Simulation summary

PET-OMAD-S (machine-learned potential) gives tetragonal Li5Cl4Br (space group No. 139) (at 12 GPa) (remark: without LO-TO splitting) a highest optical phonon frequency at Γ of 468 1/cm. Experiment gives LiBr0.2Cl0.8 (alloy, Fm-3m) a highest zone-centre phonon of 189 cm⁻¹ (film, 295 K, far-infrared transmission minimum).